DFT results

We ran MACE-MPA-0+D3(BJ) (machine-learned potential) on Sn4SiSe10 (P-3m1) and found that its frequency of the lowest Γ-point optical mode (negative values denote imaginary frequencies) is 11.32 cm-1.

We ran DFT-PBE on Ru4GeSi3 (R3) and found that its cell volume per atom is 13.6 Å³ per atom.

We ran DFT-r2SCAN on orthorhombic perovskite TiBaO3 and found that its energy difference ΔE with respect to the Pm-3m phase is -8.41 meV atom⁻¹.

When monoclinic SnGe3SSe3 (Pm) is calculated with rev-vdW-DF2 (remark: doubtful), the average electron effective mass is 0.23 mₑ.

We ran optB88-vdW on HfSeS (P-3m1) (+3% biaxial strain in the (0001) plane) and found that its directionally averaged hole effective mass (harmonic mean) is 0.296 mₑ, its elastic strain energy is 19.90 meV atom⁻¹ and its half-trace of the in-plane stress tensor (compression negative) is 4.287 GPa.

We ran DFT-PBE on tetragonal Te3MoO12 (P4) (in the W3MoO12 lattice) and found that its nearest-neighbor distance averaged over all atoms is 1.898 Å and its mean bond length between the Te site and its 5 nearest neighbours is 1.939 Å.

When RbErFe4As4 (Cmmm) is calculated with DFT-PBE, the unit-cell edge length a is 5.629 Å, the lattice constant b is 11.16 Å and the cell parameter along the c axis is 5.648 Å.

We ran DFT-PBEsol on wurtzite AlP (P63mc) (at p = 8 GPa) and found that its frequency of the lowest Γ-point optical mode (negative values denote imaginary frequencies) is 79.98 cm-1, its relative permittivity εr (electronic contribution, averaged over directions) is 8.405, its directionally averaged long-wavelength refractive index is 2.899 and its extraordinary minus ordinary refractive index is 0.069. When AlP (sphalerite, F-43m) at ambient pressure is measured, the electronic permittivity is 7.5 (derived from refractive index measurements). When AlP (zincblende, F-43m) at ambient pressure is measured, the refractive index is 3 (300 K).

When tetragonal LiKH2S2 (P-4m2) is calculated with RPBE+D3, the average electron effective mass is 0.49 mₑ.

When tetragonal Ni5PtMn2 (P4/mmm) is calculated with DFT-PBEsol, the cell volume per atom is 11.5 Å³ per atom.

When orthorhombic Zr3GeO8 (Amm2) is calculated with DFT-r2SCAN, the calculated density is 5.924 g cm⁻³, the nearest-neighbor distance averaged over all atoms is 1.963 Å, the unit-cell edge length a is 3.613 Å, the lattice constant b is 6.873 Å, the cell parameter along the c axis is 10.71 Å and the mean bond length between the Ge site and its 4 nearest neighbours is 1.897 Å.

We ran DFT-r2SCAN on orthorhombic Zn2CdO3 (Imm2) (biaxially strained by +1.5% in the (001) plane) and found that its cell volume per atom is 13.2 Å³ per atom.

We ran revPBE on monoclinic ZrHfO4 (P21) (+1.6% (100) biaxial strain, out-of-plane dimension fixed) (remark: doubtful) and found that its directionally averaged hole effective mass (harmonic mean) is 2.529 mₑ.

We ran PBE+U on orthorhombic FeCs2O2 (Ibam) and found that its cell volume per atom is 24.6 Å³ per atom.

When cubic B4P3N (P-43m) is calculated with DFT (LDA), the cell volume per atom is 9.8 Å³ per atom.

We ran DFT-PBE on orthorhombic SnHf3O8 (Amm2) (uniaxially strained by +1.5% along [001], zero transverse strain) and found that its nearest-neighbor distance averaged over all atoms is 2.046 Å, its shortest Sn–neighbor distance in the first coordination shell is 2.046 Å and its longest Sn bond length in the first coordination shell is 2.082 Å.

We ran DFT-r2SCAN on LaBi3 (Pm-3m) (remark: doubtful) and found that its electronic DOS in a window of about ±0.2 eV centered on the Fermi energy is 0.569 states/eV per atom and its average vF is 7.606 10⁵ m/s.

We ran PET-MAD-S 1.6 (machine-learned potential) on cubic AlN (F-43m) and found that its cell volume per atom is 10.4 Å³ per atom. In the lab, AlN (P63mc) shows a volume of 10.43 Å³/atom (diffraction).

When rhombohedral SnCdO3 (R32) is calculated with PBE+D3 (remark: doubtful), the directionally averaged hole effective mass (harmonic mean) is 1.736 mₑ.

We ran DFT-PBE on TaAl5 (R-3c) and found that its cell volume per atom is 16.3 Å³ per atom.

We ran DFT-PBE on tetragonal GaYPbO4 (I4mm) and found that its frequency of the lowest Γ-point optical mode (negative values denote imaginary frequencies) is -68.82 cm-1 and its relative permittivity εr (electronic contribution, averaged over directions) is 5.871.

When rhombohedral Cd5S3Se2 (R3m) (biaxially strained by +2% in the (0001) plane) is calculated with DFT-r2SCAN, the elastic strain energy is 6.125 meV atom⁻¹ and the half-trace of the in-plane stress tensor (compression negative) is 1.811 GPa.

When a free-standing 2D crystal of Sn2SeS3 (both in-plane lattice constants changed by +0.75%) is calculated with DFT-PBE (remark: without LO-TO splitting), the highest-frequency Γ mode without LO–TO splitting is 323 cm-1.

We ran PET-OMat-S (machine-learned potential) on ZrW3O8 (P-4m2) (remark: doubtful: it relaxed to a cell whose proportions differ from the given one's by over 8%) and found that its frequency of the lowest Γ-point optical mode (negative values denote imaginary frequencies) is 41.67 cm-1.

We ran DFT-PBE on hexagonal Ni13Er3B2 (P6/mmm) (remark: 4f levels left out) and found that its calculated lowest unoccupied minus highest occupied band energy on the Brillouin-zone sampling grid (can exceed the band gap, 0 if smaller than 0.1 eV) is 0.00 eV.

When antifluorite Cu2Te is calculated with PET-OMat-S (machine-learned potential), the frequency of the lowest Γ-point optical mode (negative values denote imaginary frequencies) is 91.27 cm-1.

We ran PET-OMAD-S (machine-learned potential) on a free-standing 2D crystal of Ge2PBr (remark: without LO-TO splitting) and found that its highest-frequency Γ mode without LO–TO splitting is 367 cm-1.

When TaVO5 (Pm) is calculated with GW (G0W0@PBE), the calculated E_gap is 2.30 eV.

We ran SevenNet-0+D3(BJ) (machine-learned potential) on HfTi2VO8 (Cm) (+1.5% biaxial strain in the (001) plane) and found that its elastic strain energy is 4.715 meV atom⁻¹ and its half-trace of the in-plane stress tensor (compression negative) is 3.923 GPa.

When W3TaGeSi7 (Imm2) is calculated with SevenNet-0 (machine-learned potential), the K0 is 193 GPa.

We ran DFT (LDA) on tetragonal AlIn6P7 (I-4m2) (+4.5% (001) biaxial strain, out-of-plane dimension fixed) and found that its nearest-neighbor distance averaged over all atoms is 2.567 Å, its shortest Al–neighbor distance in the first coordination shell is 2.471 Å and its longest Al bond length in the first coordination shell is 2.471 Å.

When tetragonal Cd2SSe (P-4m2) (-3.6% (001) biaxial strain, out-of-plane dimension fixed) is calculated with Stillinger-Weber (force field), the elastic strain energy is 30.14 meV atom⁻¹ and the half-trace of the in-plane stress tensor (compression negative) is -5.423 GPa.